First-principles data

| crystal | symmetry | theory | remark | result | observed |
|---|---|---|---|---|---|
| Mg2Cd3S5 | I-4m2 | r2SCAN+rVV10 | - | net spin moment 0.00 μB/atom | - |
| BaHfTe3 | P6_3/mmc | r2SCAN+rVV10 | - | ρ_calc 6.79 g/cm3; E_coh 4.64 eV per atom; density of states at the Fermi level 0.22 per eV per atom | - |
| LaZnPO | P4/nmm | r2SCAN meta-GGA | - | calculated minimum direct band gap 0.91 eV | band gap = 1.5 eV (approximate) |
| B19′ ZrCu | - | r2SCAN meta-GGA | - | formation energy from the elements -0.13 eV per atom | - |
| BaPtF6 | R-3 | r2SCAN+rVV10 | - | mean atomic volume 13.8 Å³ per atom | - |
| BaAg4TeSe2 | P4/mmm | r2SCAN+rVV10 | - | bulk modulus B_0 57 GPa | - |
| Sr2CaF6 | Immm | the RPA on formation and cohesion (on PBEsol's orbitals) | - | E_f (RPA) -4.12 eV per atom; cohesive energy in the random-phase approximation 5.02 eV per atom | - |
| HfBe2 | P6/mmm | r2SCAN meta-GGA | - | elastic shear modulus 110.8 GPa; elastic modulus (E) 259 GPa | - |
| Ba3LaCu3O8 | I4mm | r2SCAN meta-GGA | - | formation energy from the elements -2.09 eV per atom | - |
| Cs2MnFe(CN)6 | Fm-3m | r2SCAN+rVV10 | - | mean atomic volume 17.8 Å³ per atom | - |
| Ce3Ni2B2N3 | I4/mmm | r2SCAN meta-GGA | - | elastic shear modulus 92 GPa; elastic modulus (E) 232 GPa | - |
| SrCe4O9 | I-4 | DD-r2SCANH with spin-orbit coupling | - | calculated E_gap 3.74 eV | - |
| Mn3Ni2Sb2 | P-4m2 | r2SCAN meta-GGA | - | ρ_calc 7.84 g/cm3; ΔE vs. competing phases 94 meV per atom; E_coh 3.67 eV per atom; density of states at the Fermi level 0.36 per eV per atom | - |
| cubic AlF3 | - | GGA-PBE | - | mean atomic volume 12.1 Å³ per atom | AlF3 (R-3c): volume = 10.92 Å³/atom (diffraction) |
| BaOs2O6 | Fm-3m | r2SCAN linear response | - | energy width of the spin-wave dispersion from a linear-response (LR) calculation 304 meV; Curie-Weiss temperature from linear response -631 K; spin-wave velocity (linear response) 93.8 km/s | - |
| Co2GeO4 | Fd-3m | r2SCAN+U+rVV10 | - | ρ_calc 5.89 g/cm3; ΔE vs. competing phases -15 meV per atom | - |
| Co2V2O7 | C2/c | r2SCAN+U | - | maximum local magnetic moment 2.53 Bohr magnetons; saturation magnetization 0.00 T; lowest energy among non-FM spin configurations, referenced to FM -3.5 meV per magnetic atom | - |
| KSc2InSe4 | P2/m | DD-r2SCANH with spin-orbit coupling | - | calculated E_gap 1.17 eV | - |
| Ca7Mn3F20 | P2/m | r2SCAN+U | - | formation energy from the elements -3.85 eV per atom | - |
| K2HgF2 | P4/nmm | r2SCAN meta-GGA | - | mean atomic volume 22.1 Å³ per atom | - |
| Ca3AlSb3 | Pnma | r2SCAN+rVV10 | - | formation energy from the elements -0.99 eV per atom | - |
| inverse Heusler Mn2CoSi | F-43m | r2SCAN meta-GGA | - | mean atomic volume 11.2 Å³ per atom | - |
| calcite-type AlBO3 | R-3c | DD-RSH-CAM | - | calculated excess of the smallest direct bandgap over the fundamental bandgap at the DD-RSH-CAM level 0.08 eV | - |
| Mg3FeO4 | P-1 | r2SCAN+U | - | maximum local magnetic moment 3.43 Bohr magnetons; saturation magnetization 0.00 T; lowest energy among non-FM spin configurations, referenced to FM -10.9 meV per magnetic atom | - |
| Li2Mg3Pb2 | Ibam | r2SCAN meta-GGA | - | net spin moment 0.00 μB/atom | - |
| Mg2Mn3Fe7O16 | Pm | r2SCAN+U | - | maximum local magnetic moment 4.11 Bohr magnetons; saturation magnetization 0.42 T; lowest energy among non-FM spin configurations, referenced to FM -104 meV per magnetic atom | - |
| Rb2TlAlF6 | Fm-3m | HSE06 hybrid DFT | - | net spin moment 0.00 μB/atom | - |
| GdNi2Be3 | P6/mmm | r2SCAN meta-GGA | - | maximum local magnetic moment 7.12 Bohr magnetons; saturation magnetization 1.20 T; magnitude of the spin polarization at the Fermi level 10 %; lowest energy among non-FM spin configurations, referenced to FM 8 meV per magnetic atom | - |
| AgCuF6 | P312 | r2SCAN meta-GGA | - | elastic shear modulus 38 GPa; elastic modulus (E) 96 GPa | - |
| TlPrHgTe3 | P63mc | r2SCAN+rVV10 | 4f levels left out | calculated E_gap 0.84 eV | - |
| PtSbS | P2_13 | GGA-PBE | - | net spin moment 0.00 μB/atom | - |
| Ba2EuI6 | R-3 | GGA-PBE | - | maximum local magnetic moment 6.91 Bohr magnetons; saturation magnetization 0.16 T; lowest energy among non-FM spin configurations, referenced to FM 0.0 meV per magnetic atom | - |